## HfZrSi₄ (space group Pmma), biaxially strained by +0.5% in the (010) plane
DFT (PBE) results
lattice constant a: 3.689 Å
lattice constant b: 3.679 Å
lattice constant c: 14.77 Å
density: 6.330 g/cm³
mean distance to the nearest neighbour: 2.582 Å
shortest distance from Si to its first shell of neighbours: 2.414 Å

## ScBCO, sheet, on the lattice of InBCO
DFT (PBEsol) results
remark: without LO-TO splitting
top optical phonon: 728 cm-1

## wurtzite CdS (space group P6₃mc)
DFT (PBE) results
remark: without LO-TO splitting
top optical phonon: 278 cm-1
experiment: CdS (F-43m): highest zone-centre phonon 246 cm⁻¹ (film, 4.1 nm, 100 K, in situ resonant Raman)

## TiSiO₄ (space group P2), biaxially strained by +3% in the (010) plane
DFT-LDA results
remark: doubtful
mean electron mass: 6.00 m_e

## LaAl3O6 (space group R3)
MACE-MPA-0 (machine-learned potential) results
bulk modulus: 188 GPa

## SrCaTi2O6 (space group I-42m), +0.5% uniaxial strain along [110]
DFT (PBE) results
volume: 12 Å³/atom

## α-quartz-type GaAsO4 (space group P3121), -2.4% uniaxial strain along [11-20]
DFT (PBEsol) results
mean transverse strain: 0.649 %

## ZrTaSi₂ (space group P4/mmm)
r2SCAN meta-GGA results
volume: 18 Å³/atom